Na2FeBr4 [Cmmm] by GGA-PBEsol → density of states within about 0.4 eV of the Fermi level 0.469 states/eV per atom, spin polarisation near the Fermi level -99.98 %, highest zone-centre vibration of the computed cell 204.4 cm⁻¹, largest spin moment on one atom 3.516 μB
Sb4S3SeTe2 [R3m] by r²SCAN+D3(BJ) → calculated band gap 0.21 eV
In2Ga2As3Sb [R3m] by r²SCAN+D3(BJ) → density of states within about 0.2 eV of the Fermi level 0.027 states/eV per atom
Ba3Bi2O5Se [P4/mmm] by r²SCAN → volume 21.4 Å³/atom
YNiGa2 [R-3m] by r²SCAN → volume 18.0 Å³/atom; vs expt.: YNiGa2 (Cmcm): volume = 17.18 Å³/atom (diffraction)
Cs2NaAuO [P4/mmm] by MACE-MPA-0 (machine-learned potential) (remark: without LO-TO splitting) → highest zone-center phonon frequency 431 cm-1
ordered In₂Sb₀.₅As₂.₅ [Imm2, #44] by r²SCAN → lowest optical phonon at the zone centre (negative if imaginary) 30.98 cm⁻¹
ordered Sn₀.₅Ge₂.₅C [R3m, #160], +1.5% biaxial strain in (0001), no Poisson relaxation by PET-OMAD-S (machine-learned potential) (remark: without LO-TO splitting) → highest zone-center phonon frequency 820 cm-1